- rutile stannic oxide in P4_2/mnm, no. 136, (001) face, 4.8 Å film: PET-MAD-S 1.6+D3(BJ) (machine-learned potential) specific surface energy 2.46 J/m2
- NiPdSi in P31m, no. 157, neutral antisite Si on the Ni sublattice, 27-atom cell: DFT (LDA) DOS near EF (about ±0.4 eV) 0.267 states/eV per atom
- sodium cuprate(III) in C2/m, no. 12, F dopant on an O site, 25% F: DFT-PBE cell parameter along the b axis 2.837 Å, lattice constant c 6.177 Å, mean distance between the dopant and its 2 nearest neighbours 2.047 Å
- WMoO6 in P4mm, neutral O vacancy (next to 1 W), 32-atom cell: DFT-r2SCAN (remark: doubtful) total spin moment ms of the cell 0.444 μB, largest atomic spin magnetic moment 0.069 μB
- InGaAs2 in Pm, neutral Ga interstitial, 32-atom cell: DFT (LDA) calculated electronic gap between occupied and empty levels 0.000 eV
- GeMoSi in I4mm, no. 107: DFT-PBE DOS near EF (about ±0.4 eV) 0.176 states/eV per atom
- TiMoTe4 in C2/m, sheet, 2 layers: DFT (LDA) DOS near EF (about ±0.2 eV) 0.725 states/eV per atom
- HfTaSi in Fmmm: MACE-MPA-0 (machine-learned potential) (remark: without LO-TO splitting) highest Γ-point phonon frequency 279 1/cm
- zirconium diphosphide in Pnma, no. 62: MACE-MPA-0 (machine-learned potential) enthalpy of formation -0.94 eV atom⁻¹
- AlCTaTi in R3m, no. 160, (11-20) face, 4.6 Å film: optB88-vdW E_vac − EF 4.06 eV
- niobium metal in Im-3m, no. 229, (110) face, 9.4 Å film: DFT-PBEsol E_vac − EF 4.61 eV; vs measured: work function 4.63 eV ((110) face)
- C49 hafnium disilicide: DFT-PBE (remark: doubtful: it includes the strain energy of another functional's geometry) enthalpy of formation -0.61 eV atom⁻¹
- 1T-hafnium diselenide in P-3m1, no. 164, freestanding sheet, 2 layers: PBE+D3(BJ) cleaving energy 0.45 J/m2
- CuP2Sn in I-42d, no. 122, (110) face, 5.9 Å film: DFT (LDA) (remark: doubtful: it includes the strain energy of another functional's geometry) specific surface energy 0.92 J/m2
- RbKAl2F8 in Cmmm: PBE0@PBE calculated max. energy gap near EF 10.20 eV, calculated electronic gap between occupied and empty levels 10.20 eV
- CGeSi2 in P3m1, no. 156, Sb dopant on a Ge site, 1 in 9: r2SCAN+SOC (remark: doubtful: it includes the strain energy of another functional's geometry) ΔE_sub 1.86 eV
- cubic dicalcium silicide, (111) face, 8.3 Å film: HSE06@PBE calculated band gap 1.37 eV; vs measured: bulk Ca2Si (Pnma): band gap 0.9 eV (298 K, from conductivity slope or optical absorption edge, not stated which)
- CN3Ti2Zr2 in R3m, no. 160, neutral antisite Zr on the Ti sublattice (next to 3 C and 3 N), 32-atom cell, from the pure elements: DFT-r2SCAN E_form 0.13 eV
- tungsten diselenide, Nb dopant on a W site in a sheet, 25% Nb: r2SCAN+rVV10 E_vac − EF 5.52 eV
- indium(III) arsenide, (001) slab, about 14 Å thick, with N for the outermost As: DFT-PBE mean NN distance 2.540 Å, geometric thickness (center to center of the outermost atoms) 11.02 Å, dNN between a substituted site and the rest of the film 2.198 Å
- ordered Mg0.5Zn0.5O in Pmn2_1, no. 31, (100) face, 8.3 Å film: MACE-MPA-0 (machine-learned potential) specific surface energy 1.13 J/m2
- N3Sc2Y in Cmcm, no. 63, (001) face, 11.7 Å film: DFT-PBEsol ionisation energy 3.40 eV
- rock-salt zirconium mononitride, Ti dopant on a Zr site, 1 in 16: DFT-PBE (remark: doubtful: it includes the strain energy of another functional's geometry) ΔE_sub 0.42 eV
- IrPtO4 in P-421m, (100) surface, 6.9 Å film: DFT (LDA) (remark: doubtful: it includes the strain energy of another functional's geometry) specific surface energy 2.24 J/m2